monoclinic ScHf₈TiN₁₂ (011) surface [C2/m] by LDA -> work function 3.31 eV
rhombohedral CsSc₂PaS₄ [R3̄m] by r²SCAN -> G-modulus 45 GPa, modulus of elasticity in tension 113 GPa
triclinic Ce₃(PO₄)₄ [P1] by r²SCAN+U -> mass per unit volume 4.61 g/cm³, formation energy with respect to competing phases 28 meV atom⁻¹
monoclinic SiBAsO₆ [C2] by r²SCAN+rVV10 -> mass per unit volume 3.24 g/cm³, formation energy with respect to competing phases 33 meV atom⁻¹, cohesion energy 5.66 eV atom⁻¹
Sr2BeZn3P4 [P-3m1], (02-21) surface by the study of adsorption in HSE06+D4 (starting from r²SCAN's structures) -> adsorption energy E_ads of CO calculated using HSE06 with the D4 dispersion correction -0.59 eV
trigonal TaFeIr₂Al₂ [P3̄m1] by r²SCAN -> mass per unit volume 13.22 g/cm³, formation energy with respect to competing phases 74 meV atom⁻¹, cohesion energy 6.35 eV atom⁻¹, density of states at the Fermi level 0.39 per eV per atom
monoclinic Ti₂₄S₂₅ [C2] by r²SCAN -> K0 138 GPa
tetragonal HgIn₂Se₄ (mercury indium selenide) [I4̄] by r²SCAN+rVV10 -> net spin moment 0.00 μB per atom
AgZn3GaS5 [P1] by HSE06 -> formation enthalpy -0.83 eV atom⁻¹
triclinic HgV₂O₆ (mercury(II) metavanadate) [P1̄] by the RPA on parting layers (on PBEsol's orbitals, with r²SCAN+rVV10's spacing and relaxation) -> exfoliation energy per unit area at the RPA level 30.3 meV Å⁻²
Ba16PbPt7O24 [Amm2] by r²SCAN -> net spin moment 0.00 μB per atom
rhombohedral Ti₂FeCo₃GaGe [R3m] by r²SCAN -> net spin moment 0.00 μB per atom
rhombohedral Sc₄Ta₃C₇ [R3̄m] by GGA-PBEsol -> net spin moment 0.00 μB per atom
YAP (yttrium monoaluminate) by SCAN -> average volume per atom 10.1 Å^3/atom; vs expt.: YAlO3 (P63/mmc): volume = 12.34 Å³/atom (diffraction)
Ca8Ni15SiO24(O2)8 [Pm] by r²SCANh (remark: the magnetic order is undecided) -> highest magnetic moment on any atom 1.62 μB, saturation magnetization 0.03 T, E(lowest non-FM order) − E(FM) -15 meV per magnetic atom
cubic Ti₈N₇ [Fm3̄m] by r²SCAN -> G-modulus 151 GPa, modulus of elasticity in tension 381 GPa
monoclinic LuGeSe₃ (001) surface [P2₁/c] by r²SCAN+rVV10 -> surface energy σ 0.47 J m⁻²
CsRh14Te2 [P4/mmm] by r²SCAN+rVV10 -> net spin moment 0.00 μB per atom
K2MgTiO4 [I-4] by HSE06 -> net spin moment 0.00 μB per atom
orthorhombic Gd₃Ir [Pnma] by r²SCAN+rVV10 -> calculated Eg 0.00 eV
CsZr28Se30 [Pmm2] by r²SCAN -> formation enthalpy -1.54 eV atom⁻¹
monoclinic KSc₂₁Te₃₂ [P2/m] by r²SCAN+rVV10 -> mass per unit volume 4.98 g/cm³, formation energy with respect to competing phases 49 meV atom⁻¹, cohesion energy 4.54 eV atom⁻¹
triclinic SnMoO₄F₂ [P1̄], no spin by r²SCAN+rVV10 -> calculated Eg 3.12 eV
orthorhombic ScGaS₃ [Cmc2₁] by r²SCAN+rVV10 -> net spin moment 0.00 μB per atom